Formula	Symmetry	Case	Method	Remark	Result	expt.
Hg₂MgTe₃	P-3m1	constrained to the CdHg₂Te₃ lattice	optB88-vdW	-	DOS near EF (about ±0.2 eV) 0.566 states/eV per atom	-
BiNdLaO₂	P4/mmm	-	DFT (PBEsol)	-	magnetic moment 0.62 μ_B/atom	-
Cr₂U	Imma	-	SevenNet-0 (machine-learned potential)	-	lowest optical phonon frequency at Γ (imaginary shown as negative) 60.15 1/cm	-
Zn4TeSSe2	Cm	-	Stillinger-Weber (force field)	-	atomic volume 23.6 Å³/atom	-
Y2Co4Si3P	P4mm	spins alternating (100) planes	HSE06 hybrid DFT	doubtful: it includes the strain energy of another functional's geometry	energy relative to the ferromagnetically initialized state 67.37 meV per Co atom	-
SnPb₃S₄	Cmmm	-	DFT (PBEsol)	-	total energy with respect to the C2/m configuration with 42% unlike-atom pairs 0.365 meV/atom	-
IrZrSi	Pnma	-	r2SCAN meta-GGA	-	calculated density 10.75 g/cm³; mean nearest-neighbour distance 2.566 angstrom; length of lattice vector a 6.568 angstrom; cell parameter along the b axis 3.962 angstrom; lattice parameter c 7.395 angstrom; shortest Ir nearest-neighbor distance 2.445 angstrom	a = 6.557, b = 3.942, c = 7.413 Å (orthorhombic Co2Si-type, Pnma setting, powder X-ray diffraction, on the paper's own axes)
FeSc₆Se₂	P-62m	-	SevenNet-0 (machine-learned potential)	-	atomic volume 19.7 Å³/atom	-
C18H10Cl2O2S2	P-1	at 4 GPa	r2SCAN+D3(BJ)	-	length of lattice vector a 3.520 angstrom; cell parameter along the b axis 8.365 angstrom; lattice parameter c 10.84 angstrom; calculated density 2.057 g/cm³; mean nearest-neighbour distance 1.262 angstrom; shortest center-to-vertex distance in the O coordination polyhedron 1.224 angstrom	C18H10Cl2O2S2 (P-1): a = 3.861, b = 8.825, c = 11.232 Å (single crystal, 130 K, single-crystal X-ray diffraction, on the paper's own axes)
SnZn₂GeN₄	Pmn2₁	-	r2SCAN meta-GGA	-	direction-averaged hole mass mh (harmonic mean) 0.371 m₀	-
Ba3FeSn2O9	P-3m1	-	r2SCAN meta-GGA	-	length of lattice vector a 5.760 angstrom; lattice parameter c 7.068 angstrom; calculated density 6.943 g/cm³; mean nearest-neighbour distance 2.177 angstrom; shortest center-to-vertex distance in the Fe coordination polyhedron 1.974 angstrom; maximum distance from Fe to its first-shell neighbors 1.974 angstrom	-
MoPSb	Cmc2₁	(100) in-plane biaxial strain of -2.4%	MACE-MPA-0 (machine-learned potential)	-	energy relative to the unstrained structure 16.02 meV/atom; mean biaxial stress (tension positive) -6.437 GPa	-
Co₃Nb₂	I4/mmm	-	PET-OMat-S (machine-learned potential)	without LO-TO splitting	top zone-centre optical mode 227 1/cm	-
V₆CSe₂	C2/m	-	r2SCAN meta-GGA	-	atomic volume 13.1 Å³/atom	-
Al₄Cu₂NiRh	Imm2	-	optPBE-vdW	-	DOS near EF (about ±0.4 eV) 0.311 states/eV per atom	-
Cu₂Ni₃Ag	P-3m1	constrained to the CoNi₃Cu₂ lattice	r2SCAN meta-GGA	-	isotropic aggregate VS 2.895 km/s; Debye characteristic temperature from elastic data 437.3 K	-
MoMn3Pd12	P4/mmm	-	DFT (PBEsol)	-	atomic volume 14.4 Å³/atom	-
Sc₄N₂Te₃	Pnma	-1.5% uniaxial strain parallel to [100]	HSE06 hybrid DFT	-	length of lattice vector a 6.718 angstrom; cell parameter along the b axis 11.23 angstrom; lattice parameter c 10.67 angstrom; calculated density 4.873 g/cm³; mean nearest-neighbour distance 2.339 angstrom; shortest center-to-vertex distance in the Sc coordination polyhedron 2.009 angstrom	-
MoReVNbB₄	Amm2	-	DFT (PBEsol)	-	atomic volume 10.0 Å³/atom	-
Sn₂Ti₅HfO	Cm	-	PBEsol+DMFT	-	largest long-lived d-shell local moment in the paramagnetic state 0.296 μ_B; max. d-shell μ_inst 1.672 μ_B; quasiparticle mass enhancement 1.320	-
AuCl₃	P2₁/c	at p = 8 GPa	HSE06+D3	-	atomic volume 20.4 Å³/atom	AuCl3 (P21/c) at ambient pressure: volume = 26.81 Å³/atom (diffraction)
Ca₂TeSO₈	P-4m2	-	DFT (PBEsol)	doubtful	direction-averaged hole mass mh (harmonic mean) 8.109 m₀	-
fcc In	-	-	HSE06 hybrid DFT	-	calculated electronic band gap 0.00 eV	In (I4/mmm): band gap = 0 eV (a metal, no gap)
Al₂Sr₃O₆	R-3c	-	MACE-MPA-0 (machine-learned potential)	-	bulk elastic modulus 67 GPa	-